The (100) surface of FeCoB2 (Pmn21) (9.0 Å film) was studied in PBE, where its N(E) within ~0.2 eV of EF equals 0.619 states/eV per atom, its electron spin polarization in an energy window around EF equals -47.35 % and its highest spin moment of any atom equals 2.076 μB.
CoPtAl₂ (110) (P4/mmm, tetragonal) (t_film = 4.2 Å) was studied in LDA, where its magnetic moment per atom equals 0.00 μB per atom.
A (110) surface slab of thallous iodide (thickness ≈ 15 Å) was studied in PBEsol, where its calculated band-gap energy equals 1.47 eV.
Within rSCAN, the (110) surface of NbC (F-43m) (8.6 Å film) (remark: doubtful: it includes the strain energy of another functional's geometry) is found to have a specific surface energy of 2.07 J/m². Experimentally, NbC (Fm-3m) has a mean surface energy of 2.35 J/m².
A Zr atom occupying a Ti lattice site in TiTaSi₄ (P2/c, monoclinic) (25% Zr doping) was studied in PBEsol, where its cell parameter a equals 4.797 Å, its unit-cell parameter b equals 8.608 Å, its cell parameter along the c axis equals 4.800 Å, its mean dopant-site bond length (CN = 10) equals 2.725 Å and its relative change in mean atomic volume equals 2.143 %.
Within PBE, Nb₂VN₃ (Pmn2₁, orthorhombic) is found to have a cell parameter a of 2.909 Å, a unit-cell parameter b of 8.427 Å and a cell parameter along the c axis of 5.007 Å.
Within LDA, Sr₂HfSnO₆ (I4/m, tetragonal) (remark: doubtful) is found to have a CBM effective mass of 0.49 m_e.
Within PBE, a vanadium atom occupying a Ti lattice site (site 2 of 3) in TiSiC₂ (P3m1, trigonal) (1 in every 12 substituted) (remark: doubtful: the moment doesn't fit the electron count, so bands are partly filled on this k-mesh) is found to have a total spin moment per cell of 0.751 μB and a highest spin moment of any atom of 0.142 μB.
In₂TeSe (P4/mmm, tetragonal) was studied in SevenNet-0 (machine-learned potential), where its formation energy from the elements equals -0.35 eV/atom.
Within r²SCAN, N substituting for O (site 3 of 4) in LaScSi2O7 (C2) (14.3% N) is found to have a cell parameter a of 6.934 Å, a unit-cell parameter b of 8.985 Å, a cell parameter along the c axis of 4.707 Å, an average distance from the dopant site to its nearest neighbor of 1.710 Å and a relative change in mean atomic volume of 2.842 %.
Within PBE0@PBE, boron nitride (P-6m2, hexagonal) is found to have a calculated direct band gap of 6.525 eV. In the lab, BN (hexagonal (h-BN), P63/mmc) shows a smallest direct gap of 6.4 eV (film, 300 K, photocurrent spectroscopy).
rock-salt lead(II) telluride (001) (Fm-3m, cubic) (t_film = 9.7 Å) was studied in WC, where its ionization potential (IP) equals 4.52 eV. In experiments on PbTe (Fm-3m), the ionisation energy is 5 eV (photoemission threshold).